At the r2SCAN level, W6PtAl in Pm-3 (on the lattice of Nb6PtAl) shows an electron-phonon coupling constant λ of 0.380 and an electron mean free path at 300 K of 4.164 nm.

According to PBEsol+SOC, hafnium niobium titanium nitride (HfNb2Ti3N6) in #149 has a density of states N(E) averaged over approximately EF ± 0.4 eV of 0.530 states/eV per atom.

According to HSE06, anticotunnite lithia has a computed energy gap of 7.4 eV. As measured, Li2O (Fm-3m) has a band gap of 8.0 eV (single crystal).

According to SevenNet-0 (machine-learned potential), Ca2O5I in C2 has an incompressibility of 64 GPa.

At the HSE06 level, Rb3K3TeS2Se3 in #146 (-1.5% uniaxial strain along [1-100]) (remark: without LO-TO splitting) shows a highest phonon wavenumber at q = 0 (without LO–TO splitting) of 373 1/cm.

According to r2SCAN, TaWB in Cmcm has a density of states N(E) averaged over approximately EF ± 0.2 eV of 0.286 states/eV per atom, a polarization-averaged intraband plasma energy of 4.664 eV and an orientationally averaged ρλ figure of merit of 15.45 10⁻¹⁶ Ω m².

At the TASK level, B3 aluminium phosphide (+1% biaxial strain in the (110) plane, other dimensions held) shows a computed energy gap of 2.5 eV. In experiments on unstrained AlP (zincblende, F-43m), the band gap is 2.45 eV (298 K, indirect).

At the PBEsol+DMFT level, MnFe2Co intermetallic in #166 shows a computed energy gap of 0.0 eV.

At the PBEsol level, YScAu2Ge2 in P3m1 shows a density of states N(E) averaged over approximately EF ± 0.2 eV of 0.291 states/eV per atom, a Hill-averaged shear modulus GH of 52.80 GPa, an E_VRH of 136.4 GPa, an elastic constant C11 of 199.0 GPa, an elastic constant C12 of 109.4 GPa and an elastic constant C13 of 62.70 GPa.

At the TM level, Sc2Sb2S3Te3 in #166 shows a density of states N(E) averaged over approximately EF ± 0.2 eV of 0.409 states/eV per atom.

At the r2SCAN level, W2IrRh intermetallic in #25 shows a room-temperature resistivity of 13 μΩ cm.

According to r2SCAN, BaYLi2 intermetallic in #123 has a density of states N(E) averaged over approximately EF ± 0.4 eV of 1.172 states/eV per atom and a highest Gamma-point phonon wavenumber of the calculated cell of 287.6 1/cm.

At the HSE06 level, MgY2Sc intermetallic in #123 shows a heat of formation of 0.0 eV atom⁻¹.

At the DD-PBE0 level, Ca4PCl5 in #12 (-2% uniaxial strain along [100]) shows a computed minimum direct energy gap of 3.934 eV.

At the HSE06 level, lead chlorobromide (PbBrCl) in #11 shows a computed energy gap of 3.9 eV.

According to optPBE-vdW, tantalum niobium nitride (Ta3NbN2) in #156 has a computed energy gap of 0.0 eV.

At the HSEsol level, tantalum carbide (TaC2) in #191 (on the lattice of TaB2) shows a density of states N(E) averaged over approximately EF ± 0.2 eV of 0.393 states/eV per atom and an average vF of 9.223 10⁵ m/s.

According to HSE06, Ca2Os2Ge2C in #12 (+3.6% shear strain between [010] and [001]) has a wavenumber of the lowest-lying optical phonon at the Brillouin zone centre (negative if imaginary) of 107.5 1/cm.

At the HSE06 level, vanadium chromium boride (VCr3B2) in #42 shows a computed energy gap of 0.0 eV.

At the r2SCAN level, B2 RhAl in Pm-3m (-1% biaxial strain in the (111) plane) shows a wavenumber of the lowest-lying optical phonon at the Brillouin zone centre (negative if imaginary) of 281.6 1/cm.

According to LAK, calcium yttrium antimonide (CaYSb) in #129 (on the lattice of CaScSb) has a density of states N(E) averaged over approximately EF ± 0.2 eV of 0.477 states/eV per atom.

At the HSE06 level, lithium gold arsenide (Li2AuAs) in #194 shows an elastic constant C33 of 82.84 GPa, an elastic constant C44 of 18.23 GPa, a ν_VRH of 0.313, a longitudinal acoustic velocity (polycrystalline average) of 3.515 km/s, a transverse elastic wave velocity in the polycrystal of 1.833 km/s and a Debye characteristic temperature from elastic data of 238.2 K.

At the PBEsol level, Cr3WSb8 in P422 shows a heat of formation of 0.2 eV atom⁻¹.

According to HSE06, SrCrO4 in I41/amd has a computed energy gap of 3.7 eV. Experiment gives SrCrO4 (P21/c) a band gap of 2.44 eV (powder, UV-visible diffuse reflectance).

At the PBEsol level, α-SnS in Pnma (-1% uniaxial strain along [001]) (remark: doubtful: it relaxed to a cell whose proportions differ from the given one's by over 8%) shows a mean atomic volume of 23 Å^3/atom. Measurements on unstrained SnS (Pnma) find a volume of 24.19 Å³/atom (diffraction).

At the SevenNet-l3i5+D3(BJ) (machine-learned potential) level, lanthanum scandium indium oxide (LaScIn2O6) in #148 (+0.8% uniaxial strain along [11-20]) shows a strain energy Es of 0.483 meV per atom and an axial stress under uniaxial loading (tensile positive) of 1.271 GPa.

According to SOGGA, barium strontium indium phosphide (Ba2SrIn2P4) in #12 (remark: doubtful: the gap is so narrow that the bands may be inverted) has a directionally averaged hole effective mass (harmonic mean) of 0.562 m₀.

According to HSE06, vanadium(II) selenide (VSe) in #194 (+1% uniaxial strain along [0001]) (remark: not the ground state; without LO-TO splitting) has a highest phonon wavenumber at q = 0 (without LO–TO splitting) of 259 1/cm.

At the r2SCAN level, cadmium orthogermanate (Cd2GeO4) in #12 (on the lattice of Cd2HfO4) shows an average distance from each atom to its closest neighbor of 2.003 Å and an average of the 6 shortest interatomic distances from the Ge site of 2.000 Å.

According to HSE06, cesium lithium nickel fluoride (CsLiNiF6) in #149 has a heat of formation of -2.3 eV atom⁻¹.

According to PET-MAD-S 1.6+D3(BJ) (machine-learned potential), Mg2SeTe in #123 has a Debye characteristic temperature from elastic data of 337.2 K.

At the PBEsol level, magnesium zinc oxide (MgZnO2) in #31 shows a mean atomic volume of 12 Å^3/atom.